Calculations on C5H5NO (space group P41212) (at 2 GPa) with rVV10 (remark: doubtful) yield a CBM effective mass of 2.65 mₑ. Calculations on Ga3Ag4InSr2 (space group No. 115) with DFT (PBEsol) yield a formation energy per atom of -0.33 eV/atom. With r2SCAN meta-GGA, we obtain for Co7Ru (space group No. 47) a formation energy per atom of 0.05 eV/atom. Calculations on AlCu6Ti5 (space group No. 71) (+1.6% biaxial (010) strain at constant perpendicular cell length) with DFT (PBEsol) yield a magnetic moment per atom of 0.31 μ_B/atom. With RPA@r2SCAN, we obtain for PbB2HfO6 (space group R-3) a formation energy per atom of -2.73 eV/atom. Calculations on CuLaGe (space group No. 187) ((0001) biaxial strain, ε = +1.5%) with WC yield a wavenumber of the lowest-lying optical phonon at the Brillouin zone centre (negative if imaginary) of 95.03 cm^-1. Calculations on ordered GaTe0.5S0.5 (space group No. 156) (ordered P3m1 structure with 17% unlike-atom pairs) with rev-vdW-DF2 yield a formation energy per atom of -0.46 eV/atom. Calculations on ZnNi3La2Sb4 (space group No. 115) with HSE06 hybrid DFT (remark: doubtful: the average over energy may be far from the value at the Fermi level itself, and can even change the other way) yield a density of states within about 0.2 eV of the Fermi energy of 0.266 states/eV per atom. Calculations on InRu4Nb3 (space group No. 166) ((0001) biaxial strain, ε = -1.5%) with r2SCAN meta-GGA yield a density of states within about 0.2 eV of the Fermi energy of 0.970 states/eV per atom, a strain-induced change in total energy of 8.121 meV per atom and an avg. in-plane stress (+ = tension) of -5.681 GPa. With LAK, we obtain for NiBaTe2O8 (space group No. 148) a largest local spin magnetic moment μ_spin of 1.709 μB. With HSE06 hybrid DFT, we obtain for CuAuK4AsP (space group No. 8) (under 1 GPa pressure) a computed Eg of 1.72 eV. With MACE-MPA-0 (machine-learned potential), we obtain for RuBiO3 (space group No. 221) a volume of 12.7 A^3/atom. With DFT (PBEsol), we obtain for Hf4MnCu (space group P4/mmm) (-1% uniaxial strain along [100]) a computed Eg of 0.00 eV. Calculations on Zn4Cd4Se7Te (space group No. 156) (+6.75% shear, axes [11-20] and [0001]) with HSE06 hybrid DFT yield a computed smallest valence-to-conduction band gap at the same k-point of 0.728 eV, a strain-induced change in total energy of 6.259 meV per atom and a σ_shear of 1.095 GPa. Calculations on Mn2CoInN (space group P4/mmm) (-1% biaxial strain in the (001) plane) with DFT (PBEsol) yield a strain component in the direction normal to (001) of 0.865 %. Calculations on Ag4HfSc3 (space group No. 139) (ordered I4/mmm structure with 42% unlike-atom pairs) with DFT (PBEsol) yield a density of states within about 0.4 eV of the Fermi energy of 1.074 states/eV per atom and a ΔE vs. P4/mmm order of 2.855 meV per atom. Calculations on Sn2CaTe3 (space group No. 164) ((0001) biaxial strain, ε = -1%) with HSE06 hybrid DFT yield a volume of 32.3 A^3/atom. With PET-OMAD-S (machine-learned potential), we obtain for Hg6S2SeTe3 (space group Pmmm) (remark: without LO-TO splitting) a top zone-centre optical mode of 180 cm^-1. Calculations on Ti6RuRh (space group I4/mmm) (on the lattice of Zr6RuRh) with DFT (PBEsol) yield a single-crystal elastic constant C33 of 69.52 GPa, a single-crystal elastic constant C44 of 27.44 GPa, a Poisson's ratio (Hill) of 0.236, a polycrystalline longitudinal sound velocity of 4.044 km s⁻¹, a polycrystalline shear wave velocity of 2.377 km s⁻¹ and a θD from the mean sound velocity of 291.7 K. With AM05, we obtain for Al2ZnCu3 (space group No. 123) (remark: doubtful: it includes the strain energy of another functional's geometry) an energy per atom referenced to the Immm structure of 12.08 meV per atom. With PET-OMat-S (machine-learned potential), we obtain for PtCoFe2 (space group No. 139) a modulus of rigidity (Hill average) of 56.50 GPa, a Young's modulus (Voigt–Reuss–Hill average) of 148.2 GPa, a single-crystal elastic constant C11 of 157.7 GPa, a single-crystal elastic constant C12 of 88.61 GPa, a single-crystal elastic constant C13 of 141.0 GPa and a single-crystal elastic constant C33 of 235.1 GPa. Calculations on Ag2SrS2 (space group No. 139) with optB88-vdW yield a CBM effective mass of 0.14 mₑ. With r2SCAN meta-GGA, we obtain for Fe7CoB4 (space group No. 38) a magnetic moment per atom of 1.42 μ_B/atom. Calculations on GaIrTiBe (space group No. 216) with HLE16 yield a CBM effective mass of 1.85 mₑ. With r2SCAN meta-GGA, we obtain for Mo2V7 (space group No. 12) (under 6 GPa pressure) a volume of 13.4 A^3/atom. With OFR2, we obtain for Ta3Ir2PdGaAlIn (space group Pm) (+1.5% uniaxial strain along [001]) a computed Eg of 0.00 eV. With HSE06 hybrid DFT, we obtain for AuAgSiSSe2 (space group No. 4) (remark: doubtful: the cells may differ in a second way, such as a distortion that only some of them made, so their differences needn't come from the stated change) a computed Eg of 2.80 eV. Calculations on ScMgNO (space group No. 57) (under 1.5 GPa pressure) with HSE06 hybrid DFT yield a computed smallest valence-to-conduction band gap at the same k-point of 2.763 eV. With r2SCAN+D3(BJ), we obtain for GaTlSeTe (space group No. 187) ((0001) biaxial strain, ε = -4.5%) a volume of 29.5 A^3/atom. Experimentally, WSe2 (1H monolayer, P63/mmc) has a hole mass of 0.4 m_e (monolayer, doped, scanning SET compressibility). Calculations on WSe2 (tungsten diselenide) (space group No. 187) (under 8 GPa pressure) with GFN1-xTB (tight binding) (remark: doubtful) yield a hole effective mass (harmonic mean over directions) of 0.634 mₑ. With DFT (PBEsol), we obtain for ordered Zr0.5Ti0.5O2 (space group No. 47) ([010] axis strained uniaxially by +2.4%) a volume of 11.8 A^3/atom. Calculations on Pt4Zr2HfGe2Si2 (space group No. 71) with PET-OMat-S (machine-learned potential) yield a formation energy per atom of -0.90 eV/atom.